Simulation summary

Within MS-B86bl, Ni7Ti (space group P-6m2) is found to have a formation energy per atom of -0.16 eV atom⁻¹.

Within r2SCAN+rVV10, C8H7Cl4N2O2 (space group P21/m) is found to have an electronic DOS in a window of about ±0.4 eV centered on the Fermi energy of 0.054 states/eV per atom.

MnAu3 (space group Pm-3m) was studied in PBEsol (remark: not the ground state), where its elastic tensor component C12 equals 143.8 GPa, its elastic tensor component C44 equals 35.12 GPa, its max. atomic spin moment m_s equals 4.050 μ_B, its Poisson's ratio (Hill) equals 0.420, its longitudinal acoustic velocity (polycrystalline average) equals 3.420 km s⁻¹ and its transverse elastic wave velocity in the polycrystal equals 1.271 km s⁻¹.

Within SCAN, TiS2 (space group P63mc) is found to have a theoretical E_g of 0.27 eV. Experiment gives TiS2 (P-3m1) a band gap of 0.3 eV (give or take 0.1, an indirect gap, at an unstated temperature, by angle-resolved photoemission, on a nearly stoichiometric sample).

NaBaSeF (space group P4/nmm) was studied in PBEsol, where its elastic tensor component C13 equals 29.35 GPa, its elastic tensor component C33 equals 53.31 GPa, its elastic tensor component C44 equals 24.88 GPa, its Poisson's ratio (Hill) equals 0.275, its longitudinal acoustic velocity (polycrystalline average) equals 3.872 km s⁻¹ and its transverse elastic wave velocity in the polycrystal equals 2.158 km s⁻¹.

Within SevenNet-0 (machine-learned potential), InRhZrMg (space group F-43m) is found to have a bulk modulus K of 124 GPa.

Within r²SCAN, Pb4Pd4La3 (space group Immm) is found to have a formation energy per atom of -0.70 eV atom⁻¹.

ordered Mg0.4Hg0.4Zn0.2Se (space group Imm2) was studied in r²SCAN, where its theoretical E_g equals 1.06 eV.

CuBaSeO6 (space group P312) (keeping the BaCuTeO6 lattice) was studied in revTPSS, where its theoretical E_g equals 0.00 eV.

AgCoCaSi2 (space group I-4m2) was studied in HSE06, where its theoretical E_g equals 0.00 eV.

In3Zr5 (space group Cmmm) was studied in PET-OMAD-S (machine-learned potential), where its bulk modulus K equals 95 GPa.

PtAl2Fe9 (space group P-3m1) was studied in HISS, where its electronic DOS in a window of about ±0.4 eV centered on the Fermi energy equals 0.342 states/eV per atom, its spin polarisation near the Fermi level equals -28.48 % and its max. atomic spin moment m_s equals 3.258 μ_B.